First-principles data

Compound	Symmetry	Case	Theory	Remark	Result	experimental value
MgAgBi	F-43m	-	r2SCAN	-	E_f -0.14 eV per atom	-
Al2PSb	P-4m2	-	LDA	-	reciprocal of the direction-averaged inverse hole effective mass 0.236 m_e	-
ZnAl2Se4	I-4	-	PBEsol	-	Voigt–Reuss–Hill shear modulus 25.66 GPa; Hill-averaged Young's modulus 64.14 GPa; elastic stiffness constant C11 62.67 GPa; elastic stiffness constant C12 30.16 GPa; elastic stiffness constant C13 33.45 GPa	-
Hf2VTiN4	I4/mmm	-	PBEsol	not the ground state	E_f -1.65 eV per atom	-
rock-salt lanthanum monosulfide	-	under an applied pressure of 1 GPa	PBEsol	-	density of states within about 0.2 eV of the Fermi energy 0.541 states/eV per atom; avg. Fermi velocity v_F 7.272 10⁵ m/s; intraband plasma frequency ω_p (isotropic average) 5.919 eV; direction-averaged ρλ 10.88 10⁻¹⁶ Ω m²	-
rock-salt calcium selenide	-	-	GW (G₀W₀@LDA)	-	theoretical bandgap energy 3.30 eV	band gap = 3.85 eV (NaCl type, single crystal, 2 K, indirect, X conduction band to Γ valence band)
CsCl-type LiAg	Pm-3m	-	PBEsol	-	bulk elastic modulus 51 GPa	-
Ru2GeTa	P4/mmm	-	LDA	-	density of states within about 0.2 eV of the Fermi energy 0.977 states/eV per atom; avg. Fermi velocity v_F 2.590 10⁵ m/s; highest spin magnetic moment among all atomic sites 0.000 μB	-
rutile tin dioxide	P42/mnm	-	PBE	-	volume per atom 12.5 A^3/atom	volume = 11.92 Å³/atom (diffraction)
BeHgS2	P-4m2	-	LDA	-	volume per atom 18.6 A^3/atom	-
diamond (carbon)	-	(001) plane strained biaxially by -2%	PBE	-	electron band mass 0.41 m_e	unstrained C (diamond, Fd-3m): electron mass = 0.386 m_e (single crystal, conductivity, time-resolved cyclotron resonance)
cadmoselite (cadmium selenide)	-	(0001) plane strained biaxially by -3%	r²SCAN+rVV10	-	electron band mass 0.10 m_e	unstrained CdSe (P63mc): electron mass = 0.13 m_e (mean value)